HfO2: polar orthorhombic HfO2 with 2 H added, in charge state +2, structure 80802c | PBEsol | energy relative to the starting structure: -0.34 eV
β-Li<sub>3</sub>N, compare: structure | LDA against the same structure | LDA energy relative to the lower-energy structure reported for its trial: -15 meV per atom
BaRh2B2 (space group I4/mmm), (001) surface | r2SCAN meta-GGA | work function Φ: 2.10 eV
CLYC (Cs<sub>2</sub>LiYCl<sub>6</sub>) | HSE06 hybrid DFT | calculated band gap: 6.33 eV; vs lab value: band gap 7.5 eV (estimate from optical spectroscopy)
Hf in siliceous CHA zeolite containing 0 Ge | The DFT code (rVV10) | E<sub>bind</sub>(H<sub>2</sub>O): 87.2 kJ mol⁻¹ | E<sub>bind</sub>(CH<sub>3</sub>CN): 112 kJ mol⁻¹ | mass density (ρ): 1.75 g/cm³ | diameter of the largest sphere that can pass through the pores: 3.5 angstrom
Cs<sub>2</sub>CaI<sub>4</sub> (space group I4/mmm) | r2SCAN+rVV10 | V/N: 49.9 Å³ per atom
BaAlSi (space group P4/nmm) | a learned potential, on a structure that the potential relaxed and DFT didn't | MLIP-relaxed volume (no DFT relaxation): 25.63 Å³ per atom | formation energy from a machine-learning potential on its own relaxed structure without DFT relaxation: -0.353 eV atom⁻¹ | MLIP energy above competing phases (MLIP-relaxed structure, no DFT relaxation): 107 meV per atom
TlYO<sub>2</sub>(NO<sub>3</sub>)<sub>2</sub> (space group P2/c) | r2SCAN+rVV10 | net magnetization: 0.00 μ_B/atom